formula & symmetry & system & functional & remark & theoretical direct gap E$_g$^dir [eV] & experimental value \\
\hline
Sm$_4$GaSbS$_9$ & Aea2 & structure from r2SCAN relaxation & DD-r2SCANH & 4f levels left out & 3.41 & band gap 2.23 eV (orthorhombic) \\
CaMg$_2$Bi$_2$ & P$\bar{3}$m1 & - & HSE06, corrected for spin-orbit coupling & - & 0.45 & - \\
RbSn$_2$Br$_5$ & I4/mcm & at the r2SCAN+rVV10 geometry & r2SCAN0 & - & 4.15 & optical gap 3.2 eV (powder, optical spectroscopy) \\
calcium metaniobate (CaNb$_2$O$_6$) & Pbcn & - & revPBE & - & 3.78 & - \\
BaV$_2$O$_5$(SeO$_3$) & Pnma & structure from r2SCAN relaxation & an optimally tuned hybrid with spin-orbit coupling & - & 4.14 & band gap 2.13 eV (powder, UV-vis diffuse reflectance) \\
K$_4$Nb$_2$S$_{11}$ & Pca2$_1$ & - & SCAN & - & 1.66 & - \\
orthorhombic BaI2 & Pnma & - & r2SCAN0 & - & 5.28 & - \\
ZrS3 & P21/m & - & HSE06 hybrid DFT & - & 2.00 & smallest direct gap 2.57 eV (ZrSe3 type, single crystal, E perpendicular to b, optical absorption) \\
RbAg$_2$SbS$_4$ & P3$_2$21 & - & HSEsol & - & 1.84 & - \\
cubic potassium tantalate & - & structure from r2SCAN relaxation & DD-RSH-CAM with spin-orbit coupling & - & 5.06 & smallest direct gap 4.35 eV (single crystal, spectroscopic ellipsometry) \\
α-magnesium antimonide & - & at the r2SCAN+rVV10 geometry & HSE06 hybrid DFT & - & 1.82 & - \\
wurtz-stannite Li$_2$CdGeS$_4$ & - & structure from r2SCAN relaxation & an optimally tuned hybrid with spin-orbit coupling & - & 4.28 & band gap 3.15 eV \\
CeRu4P12 & Im-3 & on the r2SCAN structure & LC-ωPBE & - & 3.54 & band gap 0.08 eV (filled skutterudite, NMR) \\
alpha-NbO2 & I41/a & - & HSE06+D3 & - & 1.59 & - \\
CsLu$_7$S$_{11}$ & Cmce & - & BLYP & - & 2.18 & - \\
half-Heusler TiPtSn & F-43m & - & SCAN & - & 1.75 & - \\